compound, space group, case, method, remark, result, lab value
CaClI, C2/m, uniaxial [001] strain of +3%, PBEsol+D3, -, volume 32.5 Å³ per atom, -
MgCd2Zn3Te6, Pmm2, -, DFT-PBEsol, -, lowest optical phonon at the zone centre (negative if imaginary) 27.51 cm⁻¹, -
In2CdCu2Se3S2, Cm, -, DFT-HSE06, -, theoretical smallest direct gap 0.956 eV; hole mass (harmonic mean over directions) 0.374 m_e, -
Cu2NiTa, P4mm, -, MACE-MPA-0 (machine-learned potential), doubtful: it relaxed to a cell whose proportions differ from the given one's by over 8%, elastic constant C44 88.98 GPa; Poisson's ratio (Hill average) 0.365; longitudinal speed of sound in a polycrystal 4.210 km/s; transverse speed of sound in a polycrystal 1.942 km/s; elastic Debye temperature 274.8 K, -
Al3GaInN5, R3m, (0001) plane strained biaxially by +1.5%, DFT-r2SCAN, -, "energy relative to the unstrained cell 6.590 meV/atom; mean in-plane stress, positive in tension 6.131 GPa", -
Nb2CuAl, I4/mmm, -, DFT-HSE06, doubtful: it includes the strain energy of another functional's geometry, formation energy -0.18 eV per atom, -
AlB2N3, P3m1, uniaxial [11-20] strain of -0.5%, PET-OMAD-S (machine-learned potential), -, volume 7.4 Å³ per atom, -
Zn2TiGe, P4/mmm, lattice fixed to that of HfZn2Ge, DFT-r2SCAN, -, "resistivity times mean free path, ρλ (in the basal plane) 13.72 10⁻¹⁶ Ω m²; resistivity times mean free path, ρλ (along c) 16.27 10⁻¹⁶ Ω m²", -
zinc-blende InP, F-43m, +5.4% shear strain between [001] and [110], DFT-HSE06, -, mean distance to the nearest neighbour 2.535 Å; shortest distance from In to its first shell of neighbours 2.535 Å; longest distance from In to its first shell of neighbours 2.580 Å, -
Ba2Zn3Si, P-6m2, -, PET-OMAD-S (machine-learned potential), -, shear modulus (Hill average) 23.48 GPa; Young's modulus (Hill average) 58.59 GPa; elastic constant C11 84.31 GPa; elastic constant C12 16.63 GPa; elastic constant C13 24.17 GPa; elastic constant C33 54.55 GPa, -
PdTi2Te3Se3, R3, -, DFT-HSE06, -, theoretical band gap 0.36 eV, -
La2GaCu3O6, C2/m, -, DFT-HSE06, -, density 5.674 g/cm³; mean distance to the nearest neighbour 1.940 Å; lattice constant a 6.132 Å; lattice constant b 10.65 Å; lattice constant c 6.049 Å; β of the conventional cell 110.0 °, -
orthorhombic yttrium indium oxide, -, -, r2SCAN+D3(BJ)-ATM, without LO-TO splitting, highest zone-center phonon 635 cm⁻¹, "YInO3 (P63cm): highest zone-centre phonon = 611 cm⁻¹ (powder, 295 K, Raman)"
CuLu3O6, P-1, -, DFT-PBEsol, -, bulk modulus 164 GPa, -
Pd5NiHf3Mg3, Cmm2, under an applied pressure of 16 GPa, DFT-HSE06, -, density of states within about 0.4 eV of the Fermi level 0.442 states/eV per atom, -
Föppl-structure lithium peroxide, -, (11-20) plane strained biaxially by +2%, DFT (LDA), -, mean electronic relative permittivity 3.157; long-wavelength refractive index (mean over directions) 1.777, -